Simulation summary

Calculations on osbornite (TiN) (+0.5% uniaxial strain along [111]) with MEAM (force field) yield a volume of 9.5 Å³ per atom. In the lab, unstrained TiN (Fm-3m) shows a volume of 9.51 Å³/atom (diffraction).

With optB88-vdW, we obtain for SrPbNb2O6 (space group P4/mmm, tetragonal) (+2% biaxial strain in the (001) plane) a calculated band gap of 0.00 eV.

Calculations on ordered Sn0.5Ge0.5S (space group Pmc21, orthorhombic) with LDA yield a volume of 21.1 Å³ per atom.

Calculations on GeCdSeTe (space group P-6m2) (on the lattice of GeZnSeTe) with rev-vdW-DF2 yield a density of states within about 0.2 eV of the Fermi level of 0.571 states/eV per atom.

Calculations on PbSnO2 (space group P4mm, tetragonal) with rev-vdW-DF2 yield a lowest optical phonon at the zone centre (negative if imaginary) of 97.70 cm⁻¹.

Calculations on Au2CuInSn (space group P3m1, trigonal) (-1.5% biaxial strain in the (11-20) plane) with r2SCAN yield a volume of 19.8 Å³ per atom.

With PBE, we obtain for VCoGe (space group P63/mmc, hexagonal) a density of states within about 0.2 eV of the Fermi level of 1.030 states/eV per atom.

Calculations on ordered InP0.75As0.125Sb0.125 (space group Cm, monoclinic) (+3.38% shear strain between [001] and [010]) with PET-MAD-S 1.6 (machine-learned potential) yield an energy relative to the unstrained cell of 3.132 meV/atom and a shear stress of 1.072 GPa.